Crystal & Symmetry & System & Functional & Remark & Result & experiment \\
\hline
orthorhombic FeMoAs2 & Pmn21 & - & DFT-PBE & - & volume 15 Å³ per atom & - \\
trigonal ScMo4Cr2O17 & P-3m1 & - & PBE+U & - & magnetic moment 0.0 μ_B/atom & - \\
orthorhombic TaNbO5 & Pmn21 & -1.5% isotropic strain within the (001) plane & DFT-PBEsol & - & volume 14 Å³ per atom & - \\
tetragonal Bi2ScAlO6 & P4/mmm & - & DFT-r2SCAN & - & conduction-band effective mass 0.19 m₀ & - \\
hexagonal Zn5C2Te & P-62m & -2% isotropic strain within the (0001) plane & PBE+D3 & - & volume 16 Å³ per atom & - \\
CoNi3Ge2Si2 & Pm & - & DFT-PBEsol & - & heat of formation -0.5 eV atom⁻¹ & - \\
KLuS2 & R-3m & at 1 GPa & DFT-PBEsol & without LO-TO splitting & ω_max(Γ) 288 cm^-1 & KLuS2 (R-3m) at ambient pressure: highest zone-centre phonon = 287 cm⁻¹ (single crystal, 300 K, Raman) \\
hexagonal HgZnTe2 & P63mc & - & DFT-r2SCAN & - & Hill-averaged shear modulus GH 17.99 GPa; modulus of elasticity (Hill average) 47.48 GPa; elastic modulus C11 67.42 GPa; elastic modulus C12 33.41 GPa; elastic modulus C13 27.87 GPa & - \\
La2AsO2 & I4/mmm & - & MACE-MPA-0 (machine-learned potential) & - & Hill-averaged shear modulus GH 36.32 GPa; modulus of elasticity (Hill average) 96.74 GPa; elastic modulus C11 167.2 GPa; elastic modulus C12 88.39 GPa; elastic modulus C13 64.70 GPa; elastic modulus C33 117.3 GPa & - \\
trigonal In3NAsSb & P3m1 & +1.6% isotropic strain within the (0001) plane & PET-MAD-S 1.6 (machine-learned potential) & - & strain energy per atom 3.814 meV per atom; mean in-plane normal stress in the tension-positive convention 1.488 GPa & - \\
monoclinic CdMnSSe & Cm & strained +2.4% in shear between [010] and [001] & WC & - & magnetic moment 0.0 μ_B/atom & - \\
Cs2Ru2Fe2O7 & P-1 & - & PBE+U & - & volume 24 Å³ per atom & - \\
orthorhombic Sc3InN4 & Cmmm & -1.2% isotropic strain within the (001) plane & DFT-PBEsol & - & min. optical phonon freq. at Γ (imag. as negative) 140.1 cm^-1 & - \\
cubic Ca3CdF8 & Pm-3m & - & GLLB-SC & - & calculated Eg (direct) 9.013 eV & - \\
hexagonal-diamond germanium & - & starting from the lonsdaleite prototype & DFT-r2SCAN & - & ΔE relative to P63/mmc 7.01 meV per atom & - \\
SnSi3CGe3 & Pmm2 & - & DFT-PBE & - & volume 20 Å³ per atom & - \\